Computed values

| crystal | symmetry | case | functional | remark | result | measured |
|---|---|---|---|---|---|---|
| B8 barium oxide | - | -2% biaxial strain in the (11-20) plane | HSE06 | - | out-of-plane strain ε⊥ for the (11-20) orientation 1.854 % | - |
| Ba3Sr | P-6m2 | - | HSE06 | - | lowest zone-center optical phonon frequency (negative if imaginary) 18.30 cm^-1 | - |
| RbMg4Sb3 | R-3m | - | GW (G0W0@HSE06) | - | calculated bandgap energy 1.55 eV | - |
| MoSe6SnZr | R3 | - | BEEF-vdW | doubtful: the gap is so narrow that the bands may be inverted | electron effective mass 1.12 m_0 | - |
| Al3GeRu4 | Pmmm | - | PET-OMat-S (machine-learned potential) | - | lowest zone-center optical phonon frequency (negative if imaginary) 97.29 cm^-1 | - |
| BeLiSb | P4/nmm | - | PBEsol | without LO-TO splitting | ω_max(Γ) 415 cm^-1 | - |
| Ir2PdZn3 | Cmmm | - | PBEsol | without LO-TO splitting | ω_max(Γ) 238 cm^-1 | - |
| Mg2Pd3Sn | P-3m1 | - | r²SCAN+D3(BJ)-ATM | - | V/N 16.2 Å3/atom | - |
| InLaRb2S4 | P2/m | - | r2SCAN | - | lowest zone-center optical phonon frequency (negative if imaginary) 57.19 cm^-1; one-third of the trace of the high-frequency dielectric tensor 4.845; n∞ (orientational average) 2.201 | - |
| As2In6PSb3 | C2/m | - | r2SCAN | - | density of electronic states g(E) within roughly 0.4 eV on either side of the Fermi level 0.450 states/eV per atom; modulus of rigidity (Hill average) 24.99 GPa; Hill-averaged Young's modulus 66.24 GPa; maximum phonon frequency at Γ (simulation cell) 206.3 cm^-1; alloy formation enthalpy from the R-3m parent compounds In2AsSb and In2PSb 0.897 meV atom⁻¹; polycrystalline Poisson's ratio ν (Hill average) 0.325 | - |
| AlGeSe | R-3m | - | LDA | doubtful | electron effective mass 0.10 m_0 | - |
| thallium bismuth sulfide (TlBiS2) | R-3m | at 2 GPa | PET-OMat-S (machine-learned potential) | - | V/N 26.5 Å3/atom | TlBiS2 (R-3m) at ambient pressure: volume 26.59 Å³/atom (295 K, diffraction) |